DFT results

Formula & Symmetry & Case & Theory & Result & measured \\
\hline
K3Sb & P63/mmc & - & PBEsol & unit-cell edge length a 6.020 Å; lattice parameter c 10.69 Å; ρ 2.367 g/cc; mean nearest-neighbour (NN) spacing 3.510 Å & a = 6.037, c = 10.717 Å (Na3As type), density 2.35 g/cm³ (hexagonal, calculated density) \\
NiAl2 & P-3m1 & - & PBEsol & unit-cell edge length a 2.781 Å; lattice parameter c 6.048 Å; ρ 4.617 g/cc; mean nearest-neighbour (NN) spacing 2.454 Å & - \\
nickeline (nickel monoarsenide) & - & [0001] axis strained uniaxially by +1.5% & PBEsol & unit-cell edge length a 3.582 Å; lattice parameter c 5.016 Å; ρ 7.961 g/cc; mean nearest-neighbour (NN) spacing 2.419 Å; minimum first-shell coordination distance d$_{min}$ of Ni 2.419 Å; longest Ni–neighbour distance in the first coordination sphere 2.508 Å & unstrained NiAs (niccolite, P63/mmc): a = 3.609, c = 5.019 Å; unstrained NiAs (nickeline, P63/mmc): density 7.78 g/cm³ (specific gravity) \\
hexagonal rhenium diboride & - & external pressure of 4 GPa & PBEsol & unit-cell edge length a 2.880 Å; lattice parameter c 7.429 Å; ρ 12.94 g/cc; mean nearest-neighbour (NN) spacing 1.945 Å; minimum first-shell coordination distance d$_{min}$ of Re 2.216 Å; longest Re–neighbour distance in the first coordination sphere 2.239 Å & ReB2 (P63/mmc) at ambient pressure: density 12.7 g/cm³; ReB2 (hexagonal ReB2 type, P63/mmc) at ambient pressure: a = 2.901, c = 7.482 Å (powder X-ray diffraction) \\
GaBP2 & R3m & +2% biaxial strain in the (0001) plane & PBE+D3(BJ) & unit-cell edge length a 3.577 Å; lattice parameter c 17.49 Å; ρ 3.663 g/cc; mean nearest-neighbour (NN) spacing 2.081 Å; minimum first-shell coordination distance d$_{min}$ of B 1.953 Å; longest B–neighbour distance in the first coordination sphere 2.149 Å & - \\
NbAlCN & P3m1 & - & PBEsol & unit-cell edge length a 3.223 Å; lattice parameter c 5.520 Å; ρ 4.880 g/cc; mean nearest-neighbour (NN) spacing 1.986 Å & - \\
HgTe & F-43m & - & r²SCAN & unit-cell edge length a 6.578 Å; ρ 7.660 g/cc; mean nearest-neighbour (NN) spacing 2.848 Å; minimum first-shell coordination distance d$_{min}$ of Hg 2.848 Å; longest Hg–neighbour distance in the first coordination sphere 2.848 Å & a = 6.43 Å (zincblende, 298 K), density 8.1 g/cm³ (zincblende, 300 K) \\
GaBNAs & P-6m2 & -0.5% biaxial strain in the (0001) plane & PBE+D3(BJ) & unit-cell edge length a 3.277 Å; lattice parameter c 6.682 Å; ρ 4.529 g/cc; mean nearest-neighbour (NN) spacing 1.892 Å; minimum first-shell coordination distance d$_{min}$ of N 1.892 Å; longest N–neighbour distance in the first coordination sphere 1.892 Å & - \\
rhombohedral tetraaluminium tricarbide & R$\bar{3}$m & (0001) biaxial strain, ε = +0.5% & PBEsol & unit-cell edge length a 3.354 Å; lattice parameter c 24.95 Å; ρ 2.951 g/cc; mean nearest-neighbour (NN) spacing 1.969 Å; minimum first-shell coordination distance d$_{min}$ of Al 1.919 Å; longest Al–neighbour distance in the first coordination sphere 2.177 Å & unstrained Al4C3 (R-3m): a = 3.338, c = 25.002 Å (powder X-ray diffraction), density 2.99 g/cm³ (specific gravity) \\
InTi$_{2}$N & P6$_{3}$/mmc & - & PBEsol & unit-cell edge length a 3.053 Å; lattice parameter c 13.89 Å; ρ 6.652 g/cc; mean nearest-neighbour (NN) spacing 2.297 Å & a = 3.07, c = 13.97 Å (hexagonal), density 6.54 g/cm³ (theoretical density from lattice parameters) \\
Mg$_{2}$SrSb$_{2}$ & P$\bar{3}$m1 & - & PBEsol & unit-cell edge length a 4.702 Å; lattice parameter c 7.758 Å; ρ 4.246 g/cc; mean nearest-neighbour (NN) spacing 2.962 Å & a = 4.701, c = 7.822 Å (polycrystal, powder X-ray diffraction), density 4.2 g/cm³ (Al2CaSi2 type, X-ray density) \\
T2-Al$_{2}$MgC$_{2}$ & P$\bar{3}$m1 & - & r²SCAN & unit-cell edge length a 3.370 Å; lattice parameter c 5.773 Å; ρ 2.993 g/cc; mean nearest-neighbour (NN) spacing 2.099 Å & a = 3.377, c = 5.807 Å (single crystal, single-crystal X-ray diffraction) \\
SnGeO$_{4}$ & Cmmm & - & PBEsol & unit-cell edge length a 6.451 Å; cell length b 6.562 Å; lattice parameter c 3.058 Å; ρ 6.551 g/cc; mean nearest-neighbour (NN) spacing 1.929 Å & - \\
MoWN$_{2}$ & Imm2 & - & PBEsol & unit-cell edge length a 2.845 Å; cell length b 5.697 Å; lattice parameter c 4.928 Å; ρ 12.80 g/cc; mean nearest-neighbour (NN) spacing 2.154 Å & - \\
NbP & I41md & - & PBEsol & unit-cell edge length a 3.316 Å; lattice parameter c 11.30 Å; ρ 6.619 g/cc; mean nearest-neighbour (NN) spacing 2.517 Å; mean bond length at the Nb site for 6-fold coordination 2.521 Å & a = 3.331, c = 11.365 Å, density 6.48 g/cm³ (β) \\
WC-type molybdenum monophosphide & - & [1$\bar{1}$00] axis strained uniaxially by -1.5% & PBEsol & unit-cell edge length a 3.174 Å; lattice parameter c 3.184 Å; ρ 7.516 g/cc; mean nearest-neighbour (NN) spacing 2.429 Å; minimum first-shell coordination distance d$_{min}$ of P 2.429 Å; longest P–neighbour distance in the first coordination sphere 2.437 Å & unstrained MoP (P-6m2): a = 3.22, c = 3.19 Å, density 7.5 g/cm³ \\
ZrHfCN & P4/mmm & - & PBEsol & unit-cell edge length a 3.243 Å; lattice parameter c 4.581 Å; ρ 10.19 g/cc; mean nearest-neighbour (NN) spacing 2.290 Å & - \\
L12 ScAl3 & Pm-3m & - & PBEsol & unit-cell edge length a 4.072 Å; ρ 3.097 g/cc; mean nearest-neighbour (NN) spacing 2.879 Å; minimum first-shell coordination distance d$_{min}$ of Sc 2.879 Å; longest Sc–neighbour distance in the first coordination sphere 2.879 Å & a = 4.103 Å (L12 ordered cubic, 300 K), density 3.032 g/cm³ (X-ray density) \\
TaNb2C3 & P-3m1 & - & PBEsol & unit-cell edge length a 3.143 Å; lattice parameter c 7.707 Å; ρ 10.14 g/cc; mean nearest-neighbour (NN) spacing 2.217 Å & - \\
body-centered cubic elemental tantalum & - & external pressure of 1.5 GPa & PBEsol & unit-cell edge length a 3.274 Å; ρ 17.13 g/cc; mean nearest-neighbour (NN) spacing 2.835 Å; minimum first-shell coordination distance d$_{min}$ of Ta 2.835 Å; longest Ta–neighbour distance in the first coordination sphere 2.835 Å; ΔV/V$_{0}$ -0.698 % & Ta (Im-3m) at ambient pressure: density 16600 kg/m³, or 16.6 g/cm³ (at STP); Ta (body-centered cubic, Im-3m) at ambient pressure: a = 3.303 Å (293 K) \\
MgO & Fm-3m & +1% biaxial strain in the (111) plane & PBEsol & unit-cell edge length a 4.233 Å; ρ 3.530 g/cc; mean nearest-neighbour (NN) spacing 2.116 Å; minimum first-shell coordination distance d$_{min}$ of O 2.116 Å; longest O–neighbour distance in the first coordination sphere 2.116 Å; lattice strain Δd/d$_{0}$ of the (111) planes -0.359 % & unstrained MgO (periclase, Fm-3m): density 3.5 g/cm³; unstrained MgO (rock-salt, Fm-3m): a = 4.21 Å (298 K) \\
TaHfC$_{2}$ & P4/mmm & - & PBEsol & unit-cell edge length a 3.198 Å; lattice parameter c 4.500 Å; ρ 13.84 g/cc; mean nearest-neighbour (NN) spacing 2.250 Å & Ta0.5Hf0.5C (alloy, rock salt, Fm-3m): density 13.6 g/cm³ (X-ray diffraction) \\
Ru2GeSi & Fm-3m & - & PBEsol & unit-cell edge length a 5.910 Å; ρ 9.745 g/cc; mean nearest-neighbour (NN) spacing 2.559 Å & - \\
AlAg & I4$_{1}$/amd & - & PBEsol & unit-cell edge length a 3.978 Å; lattice parameter c 8.214 Å; ρ 6.891 g/cc; mean nearest-neighbour (NN) spacing 2.813 Å & - \\